DFT results

TlI [Cmcm] by r2SCAN+rVV10 -> a 4.604 Å, cell parameter along the b axis 12.88 Å, c lattice constant 5.196 Å, ρ_calc 7.142 g/cm^3, average nearest-neighbour interatomic distance 3.326 Å, min. NN distance for Tl 3.326 Å [measured: a = 4.582, b = 12.92, c = 5.251 Å (diffraction, on the paper's own axes), density = 7.1 g/cm³ (298 K)]
WMo3Se8 [Pmm2, No. 25] by rev-vdW-DF2 -> a 3.302 Å, cell parameter along the b axis 13.08 Å, c lattice constant 5.720 Å, ρ_calc 7.417 g/cm^3, average nearest-neighbour interatomic distance 2.538 Å
SnGeSi2O8 [Imm2, No. 44], -2% biaxial strain parallel to (010) by PBEsol -> a 6.041 Å, cell parameter along the b axis 6.360 Å, c lattice constant 5.633 Å, ρ_calc 5.763 g/cm^3, average nearest-neighbour interatomic distance 1.781 Å, shortest center-to-vertex distance in the O coordination polyhedron 1.719 Å
TiSnSe4, nanosheet by PBEsol -> a 3.578 Å, cell parameter along the b axis 6.519 Å, average nearest-neighbour interatomic distance 2.582 Å, thickness excluding van der Waals radii 3.151 Å
tetragonal perovskite PbTiO3, +1.5% biaxial strain parallel to (001) by PBEsol -> a 3.933 Å, c lattice constant 4.054 Å, ρ_calc 8.024 g/cm^3, average nearest-neighbour interatomic distance 2.015 Å, shortest center-to-vertex distance in the Pb coordination polyhedron 2.529 Å, distance from Pb to its farthest first-shell neighbor 2.810 Å [measured: unstrained PbTiO3 (macedonite, tetragonal, P4mm): density = 7.82 g/cm³ (natural mineral); unstrained PbTiO3 (tetragonal perovskite, P4mm): a = 3.899, c = 4.153 Å (298 K)]
LiHgSn [P63/mmc, No. 194] by PBE -> a 4.979 Å, c lattice constant 6.538 Å, ρ_calc 7.720 g/cm^3, average nearest-neighbour interatomic distance 3.006 Å
EuSr3Ta2O9 [P-3m1, No. 164] by PBE+U -> a 5.832 Å, c lattice constant 7.977 Å
Y4Co16B3C [P-6m2] by PBE -> a 5.013 Å, c lattice constant 13.53 Å
EuGe2-type CaSi2 by PBE -> a 3.893 Å, c lattice constant 4.937 Å, ρ_calc 2.467 g/cm^3, average nearest-neighbour interatomic distance 2.614 Å [measured: a = 3.85, c = 5.2 Å (diffraction); CaSi2 (hexagonal, R-3m): density = 2.456 g/cm³]
Fe2ScIn3S8 [R-3m, No. 166], +1.5% biaxial strain parallel to (0001) by PBE -> a 7.664 Å, c lattice constant 18.02 Å, ρ_calc 4.116 g/cm^3, average nearest-neighbour interatomic distance 2.430 Å, shortest center-to-vertex distance in the S coordination polyhedron 2.325 Å, distance from S to its farthest first-shell neighbor 2.678 Å
TaW3S7Se [P3m1], +3% biaxial strain in the (0001) plane by PBE+D3(BJ) -> a 3.302 Å, c lattice constant 24.10 Å, ρ_calc 7.559 g/cm^3, average nearest-neighbour interatomic distance 2.454 Å, shortest center-to-vertex distance in the W coordination polyhedron 2.429 Å, distance from W to its farthest first-shell neighbor 2.547 Å
Ta5NbN6 [Cm], at 20 GPa by r2SCAN -> a 10.23 Å, cell parameter along the b axis 5.729 Å, c lattice constant 5.114 Å, ρ_calc 13.85 g/cm^3, average nearest-neighbour interatomic distance 2.051 Å, shortest center-to-vertex distance in the Nb coordination polyhedron 2.134 Å
Zr2TiN3 [P-3m1, No. 164], -1.5% biaxial strain parallel to (0001) by PBEsol -> a 3.101 Å, c lattice constant 7.781 Å, ρ_calc 6.978 g/cm^3, average nearest-neighbour interatomic distance 2.194 Å, shortest center-to-vertex distance in the Ti coordination polyhedron 2.142 Å, distance from Ti to its farthest first-shell neighbor 2.142 Å
Mn6SnGe [P4/mmm, No. 123] by PBE (remark: not the ground state) -> a 5.440 Å, c lattice constant 3.582 Å, ρ_calc 8.160 g/cm^3, average nearest-neighbour interatomic distance 2.597 Å
Li2MnP2O7 [C2/c] by PBE+U -> a 15.53 Å, cell parameter along the b axis 5.012 Å, c lattice constant 9.015 Å, lattice parameter β (conventional cell) 114.7 °
RbO4I [F-43m] by PBE -> a 8.548 Å, ρ_calc 2.939 g/cm^3, shortest center-to-vertex distance in the Rb coordination polyhedron 3.547 Å, distance from Rb to its farthest first-shell neighbor 3.547 Å [measured: RbO4I (tetragonal H0_4, I41/a): density = 3.918 g/cm³]
LuCoMnO4 [R3m, No. 160] by PBE -> a 3.449 Å, c lattice constant 24.77 Å, ρ_calc 6.887 g/cm^3, average nearest-neighbour interatomic distance 1.985 Å, shortest center-to-vertex distance in the O coordination polyhedron 1.916 Å, distance from O to its farthest first-shell neighbor 2.039 Å
MgZnO2 [C2/m, No. 12], P = 2.5 GPa by r2SCAN -> a 9.898 Å, cell parameter along the b axis 2.985 Å, c lattice constant 5.159 Å, ρ_calc 5.385 g/cm^3, average nearest-neighbour interatomic distance 2.099 Å, shortest center-to-vertex distance in the Zn coordination polyhedron 2.115 Å
Hf2Zr3TaN6 [P3m1] by PBE -> a 3.139 Å, c lattice constant 16.49 Å, ρ_calc 10.57 g/cm^3, average nearest-neighbour interatomic distance 2.257 Å
In7AlAs8 [Pmm2], +3% biaxial strain in the (001) plane by r2SCAN -> a 4.410 Å, cell parameter along the b axis 8.823 Å, c lattice constant 11.69 Å, ρ_calc 5.222 g/cm^3, average nearest-neighbour interatomic distance 2.619 Å, shortest center-to-vertex distance in the As coordination polyhedron 2.502 Å
brookite TiO2 [Pbca, No. 61] by PBE -> a 5.167 Å, cell parameter along the b axis 9.246 Å, c lattice constant 5.495 Å, ρ_calc 4.041 g/cm^3, average nearest-neighbour interatomic distance 1.883 Å, shortest center-to-vertex distance in the O coordination polyhedron 1.861 Å [measured: a = 5.145, b = 9.184, c = 5.447 Å (diffraction, on the paper's own axes), density = 4.133 g/cm³ (brookite)]
NiWMo2 [Cmm2, No. 35] by PBEsol -> a 3.219 Å, cell parameter along the b axis 4.223 Å, c lattice constant 8.378 Å, ρ_calc 12.67 g/cm^3, average nearest-neighbour interatomic distance 2.560 Å, shortest center-to-vertex distance in the Ni coordination polyhedron 2.526 Å
AgCu2Sn [F-43m, No. 216] by PBEsol -> a 6.284 Å, ρ_calc 9.465 g/cm^3, average nearest-neighbour interatomic distance 2.721 Å
Ru2RhNiAl4 [R-3m] by PBE -> a 4.205 Å, c lattice constant 20.59 Å, ρ_calc 7.452 g/cm^3, average nearest-neighbour interatomic distance 2.546 Å, shortest center-to-vertex distance in the Rh coordination polyhedron 2.579 Å, distance from Rh to its farthest first-shell neighbor 2.580 Å